First-principles data

Measurements on Ge3N4 (Fd-3m) find a refractive index of 2.4 (Brillouin scattering combined with laser ultrasonics). cubic trigermanium tetranitride (Ge3N4) in I-43d, #220 was studied in r2SCAN+D3(BJ), where its mean electronic relative permittivity equals 5.274, its long-wavelength refractive index (mean over directions) equals 2.296 and its birefringence (extraordinary less ordinary index) equals 0.000.
tetragonal Cd2SiS4 in I-42m, #121 (+3% [100] uniaxial strain) was studied in vdW-DF3-opt1, where its theoretical smallest direct gap equals 2.298 eV.
Within PBEsol, rhombohedral PbMoF6 in R-3, #148 is found to have a formation energy of -2.38 eV/atom.
Within HSE06, tetragonal Nb2Mn in I4/mcm, #140 is found to have a bulk modulus of 125 GPa.
trigonal TiSnS3Te in P3m1, #156 was studied in HSE06+D3(BJ), where its volume equals 21.7 Å³/atom.
Within optB88-vdW, CaCd2Zn2Se5 in R3m (remark: doubtful: it includes the strain energy of another functional's geometry) is found to have a formation energy of -0.84 eV/atom.
tetragonal MgBeZn2O4 in I-42m, #121 was studied in r2SCAN+D3(BJ), where its theoretical band gap equals 2.77 eV.
In the lab, Mg3BN3 (P63/mmc) shows a volume of 12.46 Å³/atom (diffraction). Within PET-OMat-S (machine-learned potential), low-pressure magnesium boronitride is found to have a volume of 12.7 Å³/atom.
Within WC, trigonal KScSSe in P3m1, #156 is found to have a volume of 26.2 Å³/atom.
Ga4Al3PAs6 in R3m was studied in HSE06, where its lattice constant a equals 3.997 Å, its lattice constant c equals 68.53 Å, its density equals 4.415 g/cm³, its mean distance to the nearest neighbour equals 2.439 Å, its shortest distance from Ga to its first shell of neighbours equals 2.377 Å and its longest distance from Ga to its first shell of neighbours equals 2.464 Å.
trigonal YSc2S3 in P-3m1, #164 was studied in PET-OMat-S (machine-learned potential), where its lowest optical phonon at the zone centre (negative if imaginary) equals 123.9 cm⁻¹.
triclinic CsTaOI3Br in P1, #1 was studied in HSE06+D3(BJ), where its bulk modulus equals 19 GPa.